RhCo2Pt (I-4m2) | HISS | computed bandgap 0.00 eV
Pt4 Si3 Sr2 (I-4m2), (100) facet, 8.3 Å film | HSEsol | DOS near EF (about ±0.2 eV) 0.438 states/eV per atom
A15 V3Ni, substitutional cadmium on the nickel site (Cd_Ni), 1 in 8 | AM05 | DOS near EF (about ±0.4 eV) 1.352 states/eV per atom
Ag3 Au1 Pt2 (P-3m1), (0001) facet, 21.2 Å film | DFT (PBEsol) (remark: doubtful) | DOS near EF (about ±0.2 eV) 0.331 states/eV per atom
La4AgZn2Al (R-3m), Si substituting for Al, 1 in 4 | SOGGA | DOS near EF (about ±0.4 eV) 0.960 states/eV per atom
Co1 Sb2 Ti6 (P-62m), neutral antimony antisite on the titanium site (Sb_Ti) (14-fold site), 27-atom cell | r2SCAN meta-GGA | DOS near EF (about ±0.4 eV) 0.803 states/eV per atom
Hf1 Si2 Ta2 (P4/mbm) | r2SCAN+SOC | DOS near EF (about ±0.4 eV) 0.251 states/eV per atom
ordered GaAs0.625Sb0.375 (Pmm2), neutral missing antimony atom (v_Sb) (site 1 of 2), 32-atom cell, from the pure elements | DFT (PBEsol) | formation energy E_f 2.53 eV
Ga6 Hf1 V6 (Immm), neutral missing gallium atom (Va_Ga) (7-fold site), 26-atom cell, from the pure elements | r2SCAN meta-GGA | formation energy E_f 2.58 eV
In2PAs (Pca21), neutral In vacancy (next to 3 As and 1 P), 32-atom cell, from the pure elements | r2SCAN+SOC (remark: doubtful: it includes the strain energy of another functional's geometry) | formation energy E_f 3.00 eV
Ba1 In2 O4 (P21/m) | HSE06 hybrid DFT | computed largest gap near EF 3.705 eV | computed HOMO-LUMO gap 3.705 eV [experiment: Ba1 In2 O4 (monoclinic, P21/c): band gap = 2.8 eV (powder, diffuse reflectance)]
zinc polonide (ZnPo) (F-43m), (110) facet, 6.7 Å film | r2SCAN meta-GGA | IP 4.98 eV